WO2Cl2 (Cc): theory against experiment

Band gap
- calculated, r²SCAN+rVV10: 2.43 eV
- calculated, HSE06: 3.21 eV
- calculated, rVV10: 1.96 eV
- calculated, MGGAC: 2.62 eV
- calculated, GW (G0W0@r²SCAN): 4.11 eV
- calculated, r²SCAN: 2.43 eV
- calculated, LDA: 2.00 eV
- calculated, r²SCAN+D4: 2.49 eV
- calculated, HSE06+D3: 3.33 eV
- calculated, G0W0@r²SCAN: 4.01 eV
- calculated, HSE12s: 3.23 eV
- experiment: 2.8 eV (UV-vis diffuse reflectance)